Task: estimate the r²SCAN result for interstitial O in Ti8VB18 (space group R-3m).
Answer: Eb of one added O atom -2.26 eV, relaxation volume Ω_rel of an interstitial oxygen atom 11.3 Å3 and net cell magnetic moment change ΔM for one added O atom 0.00 Bohr magnetons

Q: What does HSE06+D3 give for SnS (space group Pnma)?
A: The computed minimum direct energy gap is 1.21 eV, the computed fundamental gap including spin–orbit effects is 0.90 eV, the density is 5.43 g/cm^3 and the energy above the lowest-energy combination of other phases is -101 meV per atom.
Experimentally, it has a smallest direct gap of 1.39 eV (alpha-SnS, orthorhombic Pnma, single crystal, 27 K, spectroscopic ellipsometry), a band gap of 1.09 eV (Pnma) and a density of 5.22 g/cm³ (herzenbergite).

Q: What does the study of a defect (r²SCAN, against HSE06's band edges) give for interstitial Cu in La2Mo3O12 (space group C2/c)?
A: The E_form (mid-gap Fermi level, growth conditions favoring the defect) is -0.03 eV and the formation energy of interstitial Cu at mid-gap, referenced to elemental Cu is -0.03 eV.

Task: estimate the r²SCAN result for the (10-15) facet of ZnMoN2 (space group P6_3mc).
Answer: specific surface energy 2.19 J m⁻²

Q: What does r²SCAN give for Hf2C (space group P-3m1)?
A: The density is 12.41 g/cm^3, the energy above the lowest-energy combination of other phases is 47 meV per atom, the cohesive energy (E_coh) is 7.51 eV atom⁻¹ and the N(EF) is 0.57 per eV per atom.

Task: estimate the r²SCAN result for Sr2ZnO3 (space group C2/c).
Answer: computed Eg 3.14 eV

Q: What does HSE06 give for BeSi4O9 (space group C2)?
A: The V/N is 12.2 Å³ per atom.

Task: estimate the r²SCAN result for the (11-22) facet of Sc2Co3Ga (space group P6_3/mmc).
Answer: work function Φ 3.86 eV